Computed values

According to BEEF-vdW, In2Ga2SSe5 in P-3m1 (remark: without LO-TO splitting) has a highest zone-center phonon frequency of 235 cm⁻¹.

At the mBEEF level, LiAgCrO4 in I-4 shows a theoretical band gap of 1.78 eV.

According to DFT-HSE06, C6H18Cr2N12 in R-3 (+1.6% [1-100] uniaxial strain) has a net magnetic moment of 0.16 μB per atom.

According to r2SCAN+D3(BJ), HfZrTiTe6 in Cm (+1% [010] uniaxial strain) has a longest distance from Zr to its first shell of neighbours of 2.907 Å and a mean transverse strain of -0.243 %.

According to DFT-HSE06, Ca2Co3Ag in R-3m has a theoretical band gap of 0.00 eV.

According to DFT-r2SCAN, CuAgAl2S3Te in P1 (P1 site ordering, fraction of unlike pairs = 50%) has a formation energy of -0.72 eV per atom.

According to PBEsol+DMFT, A15 Nb3Si in Pm-3n has a largest lasting moment of a d shell in the paramagnet of 0.141 μB, a largest instantaneous moment of a d shell of 1.726 μB and a mass enhancement of the quasiparticles of 1.113.

According to SCAN0, hafnium trisulfide (HfS3) in P21/m (+1% [010] uniaxial strain) has a theoretical band gap of 2.91 eV. Measurements on unstrained HfS3 (ZrSe3 type, P21/m) find an optical gap of 2.8 eV (optical absorption).

According to DFT-r2SCAN, Li2CdSi in Fm-3m has a theoretical band gap of 0.00 eV.

At the DFT-PBEsol level, YHfTaO6 in P-31c shows a bulk modulus of 161 GPa.

At the DFT-r2SCAN level, Ca2OPo in P4/nmm shows a bulk modulus of 52 GPa.

At the SevenNet-0 (machine-learned potential) level, Fe2P2O7 in P21/c shows a volume of 11.4 Å³ per atom. Measurements on it find a volume of 10.37 Å³/atom (296 K, diffraction).

At the non-SCC DFTB (tight binding) level, β-quartz silicon dioxide shows an energy relative to the I41/amd structure of -5.49 meV/atom.

At the DFT-HSE06 level, Mo3Sb in Pm-3n (+3% biaxial strain in the (001) plane) shows a theoretical band gap of 0.00 eV.

At the MACE-MPA-0 (machine-learned potential) level, HfTiAg10 in I4/mmm (+1% [001] uniaxial strain) shows a volume of 18.2 Å³ per atom.

According to DFT-r2SCAN, Cu2ZnGaTe4 in I-4 (+1% [100] uniaxial strain) has a volume of 27.0 Å³ per atom.